{"formula": "Cd8S3Te5", "sg": "P3m1, no. 156", "case": "+2% [0001] uniaxial strain", "xc": "DFT-PBEsol", "strain-induced change in total energy [meV per atom]": 1.937, "σ_uniaxial (tensile > 0) [GPa]": 1.124}
{"formula": "barium zirconium trisilicate", "sg": "P-6c2, no. 188", "case": "under biaxial strain of -4.5% in the (0001) plane", "xc": "DFT-HSE06", "calculated E_gap [eV]": 6.75}
{"formula": "zinc germanium dinitride", "sg": "P3m1, no. 156", "case": "+2.4% [11-20] uniaxial strain", "xc": "PET-OMAD-S (machine-learned potential)", "strain-induced change in total energy [meV per atom]": 4.247, "σ_uniaxial (tensile > 0) [GPa]": 4.806}
{"formula": "TlAlPAs", "sg": "P3m1, no. 156", "xc": "PET-MAD-S 1.6+D3(BJ) (machine-learned potential)", "E_form [eV/atom]": -0.20}
{"formula": "SnSiO3", "sg": "P2/c, no. 13", "xc": "DFT-r2SCAN", "avg. NN distance at the Sn site (6 neighbors) [Å]": 2.504}
{"formula": "copper indium disulfide", "sg": "P63/mmc, no. 194", "xc": "SevenNet-0 (machine-learned potential)", "E_form [eV/atom]": -0.37, "lab value": "CuInS2 (I-42d): formation enthalpy = -222 kJ/mol (give or take 0.034, from 902 to 1,110 K, by Knudsen-cell mass spectrometry)"}
{"formula": "MgNiO2", "sg": "R-3m, no. 166", "case": "under biaxial strain of +1.2% in the (0001) plane", "xc": "MACE-MPA-0 (machine-learned potential)", "strain-induced change in total energy [meV per atom]": 3.212, "average in-plane stress (tensile positive) [GPa]": 4.379}
{"formula": "Fe4CoNi", "sg": "Pm, no. 6", "case": "under +2.25% shear between [100] and [010]", "xc": "DFT-PBE", "net spin moment [μB per atom]": 2.07}